Crystal  Symmetry  Case  Theory  Remark  Work function [eV]  experiment
graphite (C)  P63/mmc  sheet, 4 layers  rev-vdW-DF2  doubtful  4.49  C (graphene monolayer, P63/mmc): work function = 4.4 eV (monolayer, UPS)
InAl<sub>2</sub>P<sub>3</sub>  P3m1, trigonal  two-dimensional crystal, 2-layer-thick film  r2SCAN meta-GGA  doubtful  5.85  -
NbSiC2  R3m  (11-20) surface, 9.6 Å film  GGA-PBE  -  3.94  -
SnGeBi<sub>4</sub>Te<sub>8</sub>  Cm, monoclinic  two-dimensional crystal, 2-layer-thick film  r2SCAN meta-GGA  doubtful  5.28  -
VSn<sub>2</sub>S<sub>3</sub>Se<sub>3</sub>  Cm, monoclinic  two-dimensional crystal, 1L  DFT-LDA  doubtful  5.79  -
Ti<sub>3</sub>CN<sub>2</sub>  Immm, orthorhombic  (001) slab, 13.5 Å thick  GGA-PBEsol  -  2.99  -
SnGeH  -  two-dimensional crystal, Cl substituted for the outermost H atoms  GGA-PBE  -  6.21  -
PdNiSi<sub>2</sub>  Pmc2<sub>1</sub>, orthorhombic  (010) slab, 11.9 Å thick  DFT-LDA  -  4.62  -